## w-AlN
MACE-MPA-0+D3(BJ) (machine-learned potential) results
average volume per atom: 10.4 Å³/atom
lab value: volume 10.43 Å³/atom (diffraction)

## ordered Sn₀.₇₅Si₀.₂₅ (space group P3m1, #156)
DFT-PBE results
average volume per atom: 32.2 Å³/atom

## cotunnite HfO₂
DFT-r2SCAN results
average volume per atom: 9.8 Å³/atom
lab value: HfO2 (P21/c): volume 11.53 Å³/atom (diffraction)

## W (space group Im-3m)
SevenNet-l3i5 (machine-learned potential) results
average volume per atom: 16.2 Å³/atom
lab value: volume 15.85 Å³/atom (diffraction)

## Ge2 N4 Sn1 (space group Imma, #74)
DFT (LDA) results
average volume per atom: 10.7 Å³/atom

## Cu3 S3 Se1 Ta1 (space group R3m, #160)
DFT-PBEsol results
average volume per atom: 20.6 Å³/atom

## Ni5 Y1 (space group P6/mmm, #191)
DFT-PBEsol results
average volume per atom: 13.0 Å³/atom
lab value: volume 13.58 Å³/atom (diffraction)

## ReWS2Se2 (space group P-6m2)
PBE+D3(BJ) results
average volume per atom: 18.2 Å³/atom

## ordered TaGe₀.₅Si₁.₅ (space group Amm2, #38)
DFT-PBEsol results
average volume per atom: 14.8 Å³/atom

## SnGeTe2 (space group Cm)
PET-OMat-S (machine-learned potential) results
average volume per atom: 30.8 Å³/atom

## Li3Sb (space group P63/mmc)
PET-OMat-S (machine-learned potential) results
average volume per atom: 19.8 Å³/atom
lab value: volume 19.88 Å³/atom (diffraction)

## NbTiO4 (space group Cmmm)
DFT-r2SCAN results
average volume per atom: 11.1 Å³/atom

## Ge2 Hf1 N8 Si3 (space group Cm, #8)
DFT-PBE results
average volume per atom: 10.0 Å³/atom

## ordered In₀.₅Al₀.₅N (space group P3m1, #156)
PET-OMat-S (machine-learned potential) results
average volume per atom: 13.2 Å³/atom

## Ca1 Cu1 Zn4 (space group Cmmm, #65)
MACE-MPA-0 (machine-learned potential) results
average volume per atom: 17.3 Å³/atom

## Ge1 Mg2 O6 Si1 (space group Cm, #8)
DFT-PBE results
average volume per atom: 10.9 Å³/atom